* FePO4 [P-1]: r2SCAN+U mean atomic volume 13 Å³ per atom; vs measured: FePO4 (P3121): volume = 13.94 Å³/atom (diffraction)
* tetragonal MnCuAs [P4/nmm]: r2SCAN+rVV10 mean atomic volume 15 Å³ per atom
* Cs5GeO3(NH)(NH2) [P1]: r2SCAN mean atomic volume 21 Å³ per atom
* ScSb3S6 [C2/m]: r2SCAN+rVV10 mean atomic volume 24 Å³ per atom
* K6MgSi8 [P212121]: r2SCAN mean atomic volume 32 Å³ per atom
* MgAl3GeN5 [P-421m]: r2SCAN mean atomic volume 11 Å³ per atom
* ScGa3O6 [R3]: r2SCAN mean atomic volume 10 Å³ per atom
* YBiIn2O6 [I4/mmm]: r2SCAN+rVV10 mean atomic volume 13 Å³ per atom